Simulation summary

Compound & Symmetry & Case & Functional & Calculated band-gap energy [eV] & observed \\
\hline
AlYO3 & R-3c & - & HSE06@PBE & 7.1 & - \\
Ga2AsP & P-4m2 & 3 + 3 superlattice & HSE06@PBE & 1.9 & Ga2AsP (alloy, F-43m): band gap = 2.0 eV (300 K) \\
InGaS2 & - & freestanding sheet & DFT-HSE06 & 3.0 & - \\
Sc2GaAlO6 & R3 & - & vdW-DF-cx & 4.5 & - \\